Simulation summary

| Compound | Space group | Case | experiment | Method | Remark | Result |
|---|---|---|---|---|---|---|
| Co2Mg9Ca | P6/mmm | - | - | LDA+SOC | - | near-Fermi-level density of states (DOS, window half-width ≈ 0.4 eV) 0.701 states/eV per atom |
| Pb2AsTaO6 | Amm2 | lattice parameters set to Pb2SbTaO6 values | - | PBEsol | - | calculated energy gap 1.11 eV |
| rock-salt CaO | Fm-3m | at 3 GPa | CaO (Fm-3m) at ambient pressure: band gap 7.03 eV | GW (G0W0@PBE) | - | calculated energy gap 5.94 eV |
| SiC | P-6m2 | +1% [1-100] uniaxial strain | unstrained SiC (R3m): volume 10.35 Å³/atom (diffraction) | GFN1-xTB (tight binding) | - | V/N 16.0 Å^3/atom |
| CaHI | - | sheet, on the lattice of CaHBr | - | PBE0@PBE | - | calculated minimum direct band gap 5.685 eV |
| Ti2SnBaO6 | P4/mmm | - | - | PBE0 | - | calculated minimum direct band gap 3.288 eV |
| GeSi3O8 | Cmmm | - | - | PBEsol | - | m_h* (harmonic average over directions) 1.281 mₑ |
| ZrSnSe4 | - | sheet, -0.75% biaxial strain in its plane | - | PBEsol | - | vacuum work function 5.90 eV |
| ordered Sn0.25Ge0.25Si0.5O2 | Pmmm | +0.5% [010] uniaxial strain | - | PBEsol | - | lattice parameter along the a axis 2.868 Å; unit cell dimension b 6.230 Å; lattice parameter c 6.302 Å; volumetric mass density 5.537 g/cm³; mean NN distance 1.834 Å; minimum distance from Ge to its nearest neighbors 1.907 Å |
| WSi2 | P6/mmm | - | WSi2 (I4/mmm): highest zone-centre phonon 450 cm⁻¹ (film, Raman scattering) | LDA | without LO-TO splitting | ω_max(Γ) 389 1/cm |
| Bi6Te5Se | P3m1 | -3% isotropic strain within the (0001) plane | - | PBE+D3(BJ) | - | lattice parameter along the a axis 4.256 Å; lattice parameter c 24.48 Å; volumetric mass density 8.520 g/cm³; mean NN distance 3.058 Å; minimum distance from Bi to its nearest neighbors 3.024 Å; longest Bi–X distance (X = first-shell neighbor) 3.224 Å |
| Cd3Zn2S3Se2 | Cm | - | - | PET-OMAD-S (machine-learned potential) | - | polycrystalline shear modulus in the Voigt-Reuss-Hill approximation 21.05 GPa; VRH Young's modulus 56.60 GPa; Poisson's ratio ν_H in the Hill approximation 0.344; speed of sound (longitudinal, polycrystalline) 4.179 km s⁻¹; isotropic aggregate V_S 2.035 km s⁻¹; θ_D from elastic constants 237.3 K |
| CsFeS2 | Immm | -1.5% biaxial strain in the (001) plane | - | PBE | - | maximum local spin moment 2.726 μ_B; strain energy 1.718 meV/atom; avg. in-plane stress (+ = tension) -0.659 GPa |
| PbSnAsBi | R3m | - | - | PET-MAD-S 1.6 (machine-learned potential) | - | V/N 37.1 Å^3/atom |
| ZnHgCdS3 | P3m1 | - | - | PBE | - | formation energy from the elements -0.49 eV per atom |
| In2BN3 | Cmc2_1 | - | - | PBE | - | CBM effective mass 0.18 mₑ |